Within r²SCAN, PbCd2ZnSe4 (P1) (P1 order with 58% unlike pairs) is found to have a hole mass (harmonic mean over directions) of 0.736 m_e and an energy relative to the Cm order with 46% unlike pairs of -9.622 meV/atom.
Within GGA-PBEsol, La4GaSnGe4 (lanthanum gallium tin germanide) (P4/m) is found to have a volume of 24.9 Å³ per atom.
the Co-Pt-Ni compound Co2Pt5Ni5 (C2/m) was studied in SevenNet-0 (machine-learned potential), where its lowest optical phonon at the zone centre (negative if imaginary) equals 75.41 cm⁻¹.
Within WC, Ca3PdGa3Ge2 (P-62m) is found to have a density of states within about 0.2 eV of the Fermi level of 0.321 states/eV per atom.
Pt5AgSe (platinum silver selenide) (P4/mmm) was studied in r²SCAN, where its density equals 16.69 g/cm³, its mean distance to the nearest neighbour equals 2.652 Å, its lattice constant a equals 3.928 Å, its lattice constant c equals 7.493 Å and its mean distance from the Pt site to its first shell of neighbours equals 2.821 Å.
Within GFN1-xTB (tight binding), In7P5As2 (I-4m2) (+4.5% (100) biaxial strain, out-of-plane dimension fixed) is found to have an energy relative to the unstrained cell of 43.76 meV/atom and a mean in-plane stress, positive in tension of 5.229 GPa.
Within MACE-MPA-0 (machine-learned potential), ordered CsCaP0.5As0.5 (P4mm) (with the lattice vectors of Cs2Sr2PAs) is found to have an elastic constant C44 of 5.08 GPa, a Poisson's ratio (Hill average) of 0.255, a longitudinal speed of sound in a polycrystal of 2.542 km/s, a transverse speed of sound in a polycrystal of 1.458 km/s and an elastic Debye temperature of 141.5 K.
Within GGA-PBEsol, the Mg-Rh-Al compound MgRh4Al3 (I41/amd) is found to have a calculated band gap of 0.00 eV.
Within GGA-PBEsol, Ca2Fe2Pb2C (C2/m) (-1.5% biaxial strain in the (001) plane) is found to have a volume of 19.5 Å³ per atom.
In experiments on unstrained SiC (R3m), the volume is 10.33 Å³/atom (diffraction). 27H-silicon carbide ([11-20] axis strained uniaxially by +0.5%) was studied in MACE-MPA-0 (machine-learned potential), where its volume equals 10.6 Å³ per atom.
NaCl-type zinc selenide was studied in r²SCAN, where its density of states within about 0.2 eV of the Fermi level equals 0.258 states/eV per atom and its mean Fermi velocity equals 4.334 10⁵ m/s.
Within HSE, the Ti-Rh-Al compound TiRh2Al (Fm-3m) is found to have an energy of formation of -1.23 eV per atom.
Experimentally, unstrained InGaZnO4 (amorphous) has an electron mass of 0.34 m_e. IGZO (InGaZnO4) (R3m) (biaxially strained by +1% in the (10-10) plane) was studied in GGA-PBEsol, where its mean electron mass equals 0.18 electron masses.
Within r²SCAN, 2H-copper aluminum oxide (+1.5% (10-10) biaxial strain, out-of-plane dimension fixed) is found to have an energy relative to the unstrained cell of 6.970 meV/atom and a mean in-plane stress, positive in tension of 7.644 GPa.
BaHgSn (P63/mmc) was studied in SG4 (remark: doubtful), where its density of states within about 0.2 eV of the Fermi level equals 0.151 states/eV per atom.
When C23H12F3NO6S4 (P-1) at ambient pressure is measured, the volume is 12.19 Å³/atom (300 K, diffraction). C23H12F3NO6S4 (P-1) (2 GPa) was studied in r2SCAN+D3(BJ), where its volume equals 9.9 Å³ per atom.
C5FeO5 (C2/c) was studied in DFT-LDA (remark: doubtful), where its hole mass (harmonic mean over directions) equals 7.537 m_e.
Within GGA-PBEsol, ZrV2SiC4 (P3m1) is found to have a volume of 11.9 Å³ per atom.
Within vdW-DF, NaLiZnO2 (sodium lithium zinc oxide) (P3m1) ([0001] axis strained uniaxially by -3.6%) is found to have a hole mass (harmonic mean over directions) of 1.183 m_e, an energy relative to the unstrained cell of 4.947 meV/atom and a uniaxial stress, positive in tension of -3.720 GPa.
Within LAK, KAlSeTe (Cc) (remark: doubtful: it includes the strain energy of another functional's geometry) is found to have an energy relative to the I212121 order of -14.84 meV/atom.
SbIn3S4Te2 (Cm) was studied in HSE, where its calculated band gap equals 2.30 eV.
Hg2Be3Se3Te2 (Cm) (-2% uniaxial strain along [010]) was studied in GGA-PBEsol, where its hole mass (harmonic mean over directions) equals 0.324 m_e, its energy relative to the unstrained cell equals 2.123 meV/atom and its uniaxial stress, positive in tension equals -1.471 GPa.
Within RS-DDH, Sr2CdO2I2 (C2/m) is found to have a calculated smallest direct gap of 4.859 eV.
Within r²SCAN, Al4GeO4 (Cmc21) is found to have a median energy of the optical transitions of 6.472 eV.
Within HSEsol+SOC, Ti4TaC5 (titanium tantalum carbide) (I4/m) (5 GPa) is found to have a density of states within about 0.2 eV of the Fermi level of 0.154 states/eV per atom.
the Ta-W-Al compound Ta5W4Al (P4/mmm) was studied in DFT-LDA, where its volume equals 16.1 Å³ per atom.
Within GGA-PBEsol, the Hf-Sc-Bi compound Hf3ScBi2 (P-4m2) is found to have a density of states within about 0.2 eV of the Fermi level of 0.961 states/eV per atom.
Pb3CdSe4 (lead cadmium selenide) (Amm2) was studied in HSE, where its onset of strong absorption (10 per μm) equals 1.926 eV, its reflectance at 589 nm equals 45.51 %, its refractive index at 589 nm equals 4.980, its refractive index at 193 nm equals 1.082 and its extinction coefficient at 193 nm equals 1.893.
Li2Ta2SeO3 (P3m1) was studied in MACE-MPA-0 (machine-learned potential), where its elastic constant C44 equals 33.67 GPa, its Poisson's ratio (Hill average) equals 0.305, its longitudinal speed of sound in a polycrystal equals 4.802 km/s, its transverse speed of sound in a polycrystal equals 2.545 km/s and its elastic Debye temperature equals 372.4 K.
Within DFT-LDA, MgK2SiSe4 (I-42m) is found to have a calculated smallest direct gap of 1.576 eV.
Within GGA-PBEsol, ordered Ga0.25Al0.75P0.5Sb0.5 (Cm) is found to have a hole mass (harmonic mean over directions) of 0.188 m_e.
Ag4Cu2Sn2SOTe6 (Cm) was studied in r²SCAN, where its density equals 6.195 g/cm³, its mean distance to the nearest neighbour equals 2.381 Å, its lattice constant a equals 12.74 Å, its lattice constant b equals 8.559 Å, its lattice constant c equals 7.914 Å and its β of the conventional cell equals 90.29 °.